First-principles data

A-type La2O3 by DFT (PBEsol) (remark: without LO-TO splitting) => ω_max(Γ) 439 1/cm; vs lab value: highest zone-centre phonon 408 cm⁻¹ (single crystal, Raman spectroscopy)
Ga3AlAs4 in P3m1, No. 156, +2.4% [0001] uniaxial strain by GFN1-xTB (tight binding) (remark: without LO-TO splitting) => ω_max(Γ) 312 1/cm
Sn3SiO8 in Immm, No. 71 by MACE-MPA-0 (machine-learned potential) (remark: without LO-TO splitting) => ω_max(Γ) 772 1/cm
Cd2Zn2S3Se in P3m1 by DFT (PBEsol) (remark: without LO-TO splitting) => ω_max(Γ) 325 1/cm
TcO3 in Pm-3m, No. 221 by DFT (PBE) (remark: without LO-TO splitting) => ω_max(Γ) 620 1/cm
In2AuSn in P3m1, No. 156 by SevenNet-l3i5 (machine-learned potential) (remark: without LO-TO splitting) => ω_max(Γ) 116 1/cm
HfNbTi2O8 in Cmm2 by SevenNet-0 (machine-learned potential) (remark: without LO-TO splitting) => ω_max(Γ) 662 1/cm
SnSiO4 in Cmmm by DFT (PBEsol) (remark: without LO-TO splitting) => ω_max(Γ) 826 1/cm
SiC2 in P-3m1, No. 164, (0001) in-plane biaxial strain of +0.5% by Tersoff (force field) (remark: without LO-TO splitting) => ω_max(Γ) 2454 1/cm
CaMgFeH6 in F-43m, No. 216, (110) in-plane biaxial strain of +1.5% by DFT (PBEsol) (remark: without LO-TO splitting) => ω_max(Γ) 1802 1/cm
Ti2W3 in C2/m, No. 12 by MACE-MPA-0 (machine-learned potential) (remark: without LO-TO splitting) => ω_max(Γ) 235 1/cm
TaNb2VO10 in Amm2, No. 38 by DFT (PBE) (remark: without LO-TO splitting) => ω_max(Γ) 959 1/cm